{"formula": "titanium rhodium chloride (TiRhCl6)", "sg": "C2", "case": "sheet, N = 2 layers", "xc": "PBE+D3(BJ)", "IP [eV]": 5.38}
{"formula": "lead metastannate (PbSnO3)", "sg": "Cmcm", "case": "(110) facet, d_slab = 12.4 Å", "xc": "PBEsol0", "IP [eV]": 6.49}
{"formula": "Zn5S2Se2Te(100) slab", "sg": "I-4m2", "case": "d_slab = 6.1 Å", "xc": "AM05", "IP [eV]": 5.06}
{"formula": "zinc metatitanate (ZnTiO3)", "sg": "Pna21", "case": "(010) facet, d_slab = 10.2 Å", "xc": "HSE06", "IP [eV]": 7.73}
{"formula": "ZnHgSSe", "sg": "R3m", "case": "(11-20) surface, 4.1 Å film", "xc": "PBE0@PBE", "IP [eV]": 6.74}
{"formula": "In3P2Sb(100) slab", "sg": "I-4m2", "case": "d_slab = 4.3 Å", "xc": "PBE", "IP [eV]": 4.58}
{"formula": "cadmium(II) chloride (CdCl2)", "case": "sheet", "xc": "TPSS", "IP [eV]": 8.07}
{"formula": "indium gallium aluminum arsenide (InGaAlAs3)", "sg": "P3m1", "case": "(11-20) facet, d_slab = 8.3 Å", "xc": "HSE06", "IP [eV]": 5.52}
{"formula": "gallium(III) nitride (GaN)", "case": "(10-10) film, thickness of about 8 Å, with substitution of the outermost Ga by B", "xc": "LDA", "IP [eV]": 6.37}
{"formula": "SnGeO4", "sg": "Cmmm", "case": "(010) surface, 13.1 Å film", "xc": "PBEsol", "IP [eV]": 7.48}
{"formula": "CdHgTe2", "sg": "P3m1", "case": "(11-20) surface, 9.4 Å film", "xc": "PW91", "IP [eV]": 5.26}
{"formula": "Sn2SiGe(110) slab", "sg": "Imm2", "case": "H-terminated 4.1 Å slab", "xc": "PBE", "IP [eV]": 5.73}
{"formula": "lead(II) sulfite (PbSO3)", "sg": "P21/m", "case": "(010) facet, d_slab = 8.0 Å", "xc": "WC", "IP [eV]": 5.65}
{"formula": "P-gold monobromide", "case": "sheet, N = 2 layers", "xc": "PBE0@PBE", "IP [eV]": 6.17}
{"formula": "BaAg2SnSe4", "sg": "I222", "case": "(010) surface, 3.7 Å film", "xc": "PBEsol", "IP [eV]": 5.69}
{"formula": "WSSe", "case": "sheet", "xc": "HSE06", "remark": "doubtful", "IP [eV]": 5.54}
{"formula": "Sb2Se3", "sg": "Pnma", "case": "sheet, 1 layer", "xc": "PBE+D3(BJ)", "IP [eV]": 5.17, "observed": "Sb2Se3 (orthorhombic, Pbnm setting, Pnma): ionisation energy = 5.13 eV ((100) face, XPS valence band edge and secondary electron cut-off)"}
{"formula": "cadmium mercury zinc telluride (CdHgZnTe3)", "sg": "Imm2", "case": "(100) facet, d_slab = 6.7 Å", "xc": "RPBE", "IP [eV]": 4.94}
{"formula": "Ge4Si(100) slab", "sg": "C2/m", "case": "H-terminated 17.4 Å slab", "xc": "PBE", "IP [eV]": 4.47}
{"formula": "GeSiCSn(11-20) slab", "sg": "P3m1", "case": "d_slab = 3.7 Å", "xc": "r2SCAN", "IP [eV]": 4.96}
{"formula": "Ga4P2AsSb", "sg": "R3m", "case": "(11-20) surface, 8.0 Å film", "xc": "r2SCAN", "IP [eV]": 5.18}
{"formula": "ScCuTe2", "sg": "P3m1", "case": "(11-20) surface, 8.5 Å film", "xc": "HSE03", "IP [eV]": 5.37}
{"formula": "tetragonal zinc diphosphide(001) slab", "case": "d_slab = 13.8 Å", "xc": "PW91", "IP [eV]": 5.04}
{"formula": "scandium aluminum nitride (ScAlN2)", "sg": "R-3m", "case": "(11-20) facet, d_slab = 4.6 Å", "xc": "PBE", "IP [eV]": 3.64}
{"formula": "α-MoO3", "sg": "Pnma", "case": "sheet, 1 layer", "xc": "r2SCAN+rVV10", "IP [eV]": 8.85, "observed": "MoO3 (Pnma): ionisation energy = 9.5 eV"}
{"formula": "SnPbSeTe(11-20) slab", "sg": "R3m", "case": "d_slab = 8.7 Å", "xc": "HSE06@PBE", "IP [eV]": 4.80}
{"formula": "AlIn2P2As(11-20) slab", "sg": "P3m1", "case": "d_slab = 4.2 Å", "xc": "rev-vdW-DF2", "IP [eV]": 5.65}
{"formula": "hafnium tin sulfide (HfSnS4)", "sg": "Imma", "case": "(110) facet, d_slab = 7.7 Å", "xc": "PBE0@PBE", "IP [eV]": 7.17}
{"formula": "indium scandium nitride (InSc2N3)", "sg": "Immm", "case": "(001) facet, d_slab = 9.6 Å", "xc": "PBEsol", "IP [eV]": 3.80}
{"formula": "silicon(IV) sulfide (SiS2)", "sg": "P21/c", "case": "sheet, N = 3 layers", "xc": "LDA", "IP [eV]": 6.60}
{"formula": "beta-trisilicon tetranitride(0001) slab", "case": "d_slab = 4.3 Å", "xc": "PBE+D3", "IP [eV]": 5.78}
{"formula": "cotunnite (PbCl2)", "sg": "Pnma", "case": "(010) surface, 4.5 Å film", "xc": "LDA", "IP [eV]": 7.42}